Calculated properties

## tetragonal HgCdS2 [P-4m2]
Stillinger-Weber (force field) results
Debye temperature ΘD from the average sound velocity: 258.0 K

## monoclinic Al11La3 [C2/m], neutral vacancy on the Al sublattice (10-fold site), 28-atom cell, La-rich
PBE results
remark: doubtful: it includes the strain energy of another functional's geometry
defect formation enthalpy ΔHf: 0.49 eV

## monoclinic SnGeSb2Te5 [Cm], neutral vacancy on the Te sublattice (site 4 of 5), 36-atom cell, from the pure elements
PBEsol results
defect formation enthalpy ΔHf: 1.56 eV

## Cs2TeI6 [Fm-3m], (111) surface, 13.4 Å film
PBE0@PBE results
ionisation energy: 6.54 eV

## rhombohedral tungsten disulfide
rev-vdW-DF2 results
a: 3.172 Å
c: 18.54 Å
D_calc: 7.643 g/cm³
average distance from each atom to its closest neighbor: 2.416 Å
mean layer spacing: 6.181 Å
expt.: a = 3.16, c = 18.45 Å (3R), density = 7.73 g/cm³ (3R)

## LiZrSiP [P4/nmm]
PET-OMat-S (machine-learned potential) results
formation enthalpy: -0.87 eV/atom

## hexagonal AgMo2KC2 [P-6m2], neutral vacancy on the Ag sublattice, 24-atom cell
LDA results
DOS within ~0.4 eV of EF: 0.619 states/eV per atom

## trigonal Al2ScGa3N6 [P31m], (10-10) surface, 14.5 Å film
HSEsol results
computed smallest direct gap: 3.582 eV

## orthorhombic HfGeTe4 [Cmc21], (110) surface, 11.5 Å film
HSE06@PBE results
electron affinity: 3.90 eV

## cubic calcium hexaboride (CaB6) [Pm-3m], (110) surface, 8.8 Å film
r²SCAN results
remark: doubtful: the k-mesh, or the interpolation on it, may be too coarse
E_vac − EF: 5.13 eV
expt.: CaB6 (Pm-3m): work function = 2.86 eV (thermionic emitter)

## L12 Ni3Pt
PBEsol results
net magnetic moment μ: 0.59 μ_B/atom
expt.: saturation moment per atom = 0.38 μB (Cu3Au type (L1_2), ordered, annealed, ordered; extrapolated to 0 K)

## tetragonal Si5C4Ge [I-4m2], P on the C site (site 1 of 2), 25% P
r²SCAN results
a: 3.145 Å
c: 30.50 Å
⟨dNN⟩ (dopant site, 4-fold coordination): 2.209 Å
lattice volume change on a per-atom basis: 26.49 %

## ZnMg3O4, (100)-oriented film, about 8 Å thick
HSE06@PBE results
computed smallest direct gap: 4.425 eV

## 2H-ScCuO2 [P63/mmc], (11-20) surface, 6.5 Å film
HSE06 results
computed smallest direct gap: 3.465 eV
expt.: bulk ScCuO2 (3-layer polytype, R-3m): optical gap = 3.88 eV (powder, UV-vis absorption spectra)

## L12 In3Sc [Pm-3m], (111) surface, 5.1 Å film
PBE results
remark: doubtful: it includes the strain energy of another functional's geometry
surface energy: 0.65 J m⁻²

## orthorhombic Pb8AuPd [C222]
EAM (force field) results
remark: doubtful: the cell and its end members may not have kept one structure
energy of mixing ΔE_mix (reference states: AuPb4 and PdPb4, both in space group Ccce): -0.194 meV atom⁻¹

## CoIrNi2Si4 [P21/m]
PBEsol results
DOS within ~0.4 eV of EF: 0.344 states/eV per atom

## orthorhombic PtIrGeSi [Pmn21], (100) surface, 7.2 Å film
optB88-vdW results
computed band gap: 0.00 eV

## trigonal Ga2Cd [P-3m1], Zn on the Ga site, 1 in 18
PBE results
remark: doubtful
ΔE_sub: 0.12 eV

## monoclinic GaAlIn2N4 [Pm]
SevenNet-0 (machine-learned potential) results
atomic volume: 13.4 A^3/atom

## YNbO4 [P21], (100) surface, 5.2 Å film
PBE results
average distance from each atom to its closest neighbor: 1.980 Å
z_max − z_min of the slab's atomic positions: 4.308 Å
shortest nearest-neighbor distance: 1.822 Å

## germanium telluride (GeTe), (11-20)-oriented film, about 10 Å thick
LDA results
computed band gap: 0.63 eV

## tetragonal RuTiO4 [P-421m], (100) surface, 4.7 Å film
LDA results
E_vac − EF: 6.35 eV

## scheelite zirconium germanate, (001) surface, 13.2 Å film
HSE06@PBE results
ionisation energy: 8.84 eV

## orthorhombic GaAlIn6Te8 [Amm2]
r²SCAN results
formation enthalpy: -0.40 eV/atom

## theta-CuGa2 [P4/mmm]
PBE results
DOS within ~0.4 eV of EF: 0.255 states/eV per atom

## cubic potassium hexachlorotungstate(IV) (K2WCl6) [Fm-3m], (111) surface, 5.8 Å film
PET-OMat-S (machine-learned potential) results
surface energy: 0.04 J m⁻²

## wurtzstannite MnCu2GeS4
LDA results
net magnetic moment μ: 0.62 μ_B/atom

## triclinic Cd3Br4Cl2 [P-1], ultrathin sheet, 2 layers
r2SCAN+D3(BJ) results
ionisation energy: 7.70 eV

## rhombohedral PdFeSi4 [R-3m]
PBEsol results
DOS within ~0.4 eV of EF: 0.403 states/eV per atom

## InAlO3 [P63/mmc], (10-10) surface, 5.6 Å film
PBEsol results
surface energy: 0.94 J m⁻²

## Sn6Ge8Si5C [Pm]
SevenNet-0 (machine-learned potential) results
B0: 56 GPa